First-principles data

We ran HSE06 hybrid DFT on Ba2AgInP2H2 [Pmna, #53] and found that its computed least direct gap is 1.68 eV.

We ran TASK on Sr3AgHBrF3 [Imm2, #44] and found that its computed excess of the least direct gap over the band gap in TASK is 0.35 eV.

We ran phonons alone in r2SCAN, at 300 K on Nb2N [I41/amd] (spin-orbit: if heavy) and found that its phonon-limited resistivity at 300 K in r2SCAN, with any correction for spin-orbit coupling is 27.55 μΩ cm and its mean free path of electrons at 300 K in r2SCAN, with any correction for spin-orbit coupling is 5.6 nm.

When the (312) surface plane of Nb3W [Pmma, #51] is calculated with r2SCAN meta-GGA, the surface energy is 2.8 J/m².

When K2TlSb [Fm-3m, #225] is calculated with r2SCAN+rVV10, the volume is 34 Å³ per atom.

In experiments on Ag3B5O9 (P212121), the volume is 10.33 Å³/atom (293 K, diffraction). When Ag3B5O9 [P2_12_12_1, #19] is calculated with HSE06 hybrid DFT, the volume is 11 Å³ per atom.

When Hf3ZrO [Cm] is calculated with r2SCAN meta-GGA, the ratio of the second-greatest to the greatest of the three principal plasma energies is 0.86, the share of sunlight that a flat surface absorbs is 44 %, the transmittance of daylight through a film 10 nm thick is 21 %, the plasmonic quality −ε1/ε2 at 633 nm is 0.00, the reflectance at 633 nm is 52 % and the contrast of the reflectance between polarisations at 633 nm is 6 points.

We ran DFT (PBEsol) on the (011) surface plane of BaAg8 [Cmcm, #63] and found that its surface energy is 0.8 J/m².

When Nd3AlSe6 [Cmc21] is calculated with HSEsol, the volume is 27 Å³ per atom.

When Li2CuVS4 [P-42m] is calculated with r2SCAN meta-GGA, the bulk modulus is 19 GPa.

When CaGeN2 [P212121] is calculated with r2SCAN meta-GGA, the density is 4.46 g/cm³ and the cohesive energy is 4.67 eV/atom.

We ran r2SCAN meta-GGA on GaSeCl [Pnnm, #58] and found that its formation energy is -1.0 eV per atom.